DFT results

We ran r2SCAN on GaNb$_{6}$Sb in Pm-3, no. 200 and found that its states at the Fermi level is 1.20 per eV per atom. We ran r2SCAN on AgAu5Ga2 in Immm and found that its mean Bader charge (Ag) is 0.22 e, its mean Bader charge (Au) is -0.29 e and its mean Bader charge (Ga) is 0.62 e. When Ba3Pt2Bi4 in C2/m is calculated with r2SCAN+rVV10, the bulk modulus is 46 GPa. We ran r2SCAN on PbCdRbCs in P2$_{1}$/m, no. 11 and found that its theoretical band gap is 0.4 eV. We ran r2SCAN+U+rVV10 on V$_{5}$MnI$_{12}$ in C2/m, no. 12 and found that its site moments (Mn) is 4.64 μB. When Sn$_{2}$La$_{6}$NF in Fm-3m, no. 225 is calculated with r2SCAN+rVV10, the states at the Fermi level per eV per atom of its element (La 5d) is 1.12, the states at the Fermi level per eV per atom of its element (La 4f) is 0.20, the states at the Fermi level per eV per atom of its element (Sn 5s) is 0.012, the states at the Fermi level per eV per atom of its element (Sn 5p) is 0.32, the states at the Fermi level per eV per atom of its element (N 2p) is 0.085 and the states at the Fermi level per eV per atom of its element (F 2p) is 0.043. When CaPtAl3 in Pnma is calculated with r2SCAN, the electrons per atom (filled shells, Pt 5d) is 9.1, the band centre from the Fermi level (filled shells, Pt 5d) is -4.55 eV, the electrons per atom (filled shells, Al 3p) is 2.4 and the band centre from the Fermi level (filled shells, Al 3p) is -3.26 eV. When Mn$_{3}$Nb$_{2}$Si in P6$_{3}$/mmc, no. 194 is calculated with r2SCAN, the mean Bader basin volume (Nb) is 14.7 Å³, the mean Bader basin volume (Mn) is 12.4 Å³ and the mean Bader basin volume (Si) is 15.2 Å³. We ran r2SCAN on Rh$_{6}$LaGe$_{3}$Si in P-6m2, no. 187 and found that its states at the Fermi level is 0.35 per eV per atom. When Tl2ZnBr4 in P21/m is calculated with r2SCAN+rVV10 shifted to the HSE06 gap, the refractive index at 589 nm (along b) is 2.11, the refractive index at 589 nm (nearly perpendicular to the bc plane) is 2.15 and the refractive index at 589 nm (at 6° from c) is 2.21. We ran r2SCAN on Tl2Ti4O9 in C2/m and found that its volume is 14 Å³ per atom. When it is measured, the volume is 13.78 Å³/atom (diffraction). When K3AcBi2S6 in C2/m is calculated with r2SCAN+rVV10, the hole mass (along b) is 1.5 m_e and the hole mass (along a) is 1.6 m_e.